crystal, space group, case, theory, remark, result, lab value
orthorhombic La2YTi, Pmmm, -, r2SCAN meta-GGA, -, "density of states within about 0.2 eV of the Fermi level 1.322 states/eV per atom; mean Fermi velocity 2.930 10⁵ m/s; Drude plasma energy (mean over directions) 3.749 eV; resistivity times mean free path, ρλ (mean over directions) 13.34 10⁻¹⁶ Ω m²", -
L12 PtNi3, Pm-3m, +2% equibiaxial strain in (110), SCAN, -, density of states within about 0.2 eV of the Fermi level 1.186 states/eV per atom; mean Fermi velocity 2.808 10⁵ m/s; spin polarisation near the Fermi level -73.84 %; largest spin moment on one atom 0.924 μB, -
tetragonal SrNi2As2, I4/mmm, -1.5% equibiaxial strain in (100), r2SCAN meta-GGA, -, "density of states within about 0.2 eV of the Fermi level 0.610 states/eV per atom; energy relative to the unstrained cell 3.382 meV/atom; mean in-plane stress, positive in tension -2.214 GPa", -
Ni3In, Pm-3m, -1.2% uniaxial strain along [001], WC, -, density of states within about 0.2 eV of the Fermi level 1.029 states/eV per atom; mean Fermi velocity 2.314 10⁵ m/s; spin polarisation near the Fermi level -47.01 %; largest spin moment on one atom 0.261 μB, -
orthorhombic CuGe2P3, Imm2, -, r2SCAN meta-GGA, -, density of states within about 0.2 eV of the Fermi level 0.046 states/eV per atom, -
Heusler NbCo2Al, Fm-3m, +1.6% biaxial strain in the (001) plane, r2SCAN+SOC, -, "density of states within about 0.2 eV of the Fermi level 0.214 states/eV per atom; largest spin moment on one atom 1.196 μB; largest orbital moment on one atom, in size 0.033 μB", unstrained NbCo2Al (Fm-3m): ordered moment 0.67 μB (for Co)
Cd4S2SeTe, C2/m, -, HSE06 hybrid DFT, -, density of states within about 0.2 eV of the Fermi level 0.071 states/eV per atom, -
NiAl5, C2/m, -, DFT (PBEsol), -, density of states within about 0.2 eV of the Fermi level 0.395 states/eV per atom; shear modulus (Hill average) 45.41 GPa; Young's modulus (Hill average) 119.4 GPa; Poisson's ratio (Hill average) 0.315; longitudinal speed of sound in a polycrystal 6.765 km/s; transverse speed of sound in a polycrystal 3.518 km/s, -
rhombohedral Ba2IrCu, R3m, +0.75% equibiaxial strain in (0001), HSE06 hybrid DFT, -, "density of states within about 0.2 eV of the Fermi level 0.351 states/eV per atom; energy relative to the unstrained cell 1.136 meV/atom; mean in-plane stress, positive in tension 0.673 GPa", -
tetragonal Sc3TiIn4, I4/mmm, lattice parameters set to LuSc3In4 values, DFT (PBEsol), -, density of states within about 0.2 eV of the Fermi level 0.796 states/eV per atom; spin polarisation near the Fermi level 11.94 %, -
hexagonal Ti4InAlC2, P-6m2, -, SCAN, -, density of states within about 0.2 eV of the Fermi level 0.297 states/eV per atom, -
TaMoN, P4/nmm, -, vdW-DF2, -, density of states within about 0.2 eV of the Fermi level 0.298 states/eV per atom, -
rhombohedral Sc2SeS, R-3m, -, SCAN+rVV10, -, density of states within about 0.2 eV of the Fermi level 0.483 states/eV per atom; mean Fermi velocity 4.163 10⁵ m/s, -
CrCo2, Immm, -, AM05, -, density of states within about 0.2 eV of the Fermi level 1.363 states/eV per atom; mean Fermi velocity 2.625 10⁵ m/s; spin polarisation near the Fermi level -26.95 %; largest spin moment on one atom 0.584 μB, -
PtIrCu2, Fm-3m, on the lattice of PtAgCu2, PBEsol+SOC, doubtful, "density of states within about 0.2 eV of the Fermi level 1.583 states/eV per atom; largest spin moment on one atom 0.068 μB; largest orbital moment on one atom, in size 0.022 μB", -
cubic In3Ga, Pm-3m, -, DFT (PBEsol), -, density of states within about 0.2 eV of the Fermi level 0.464 states/eV per atom, -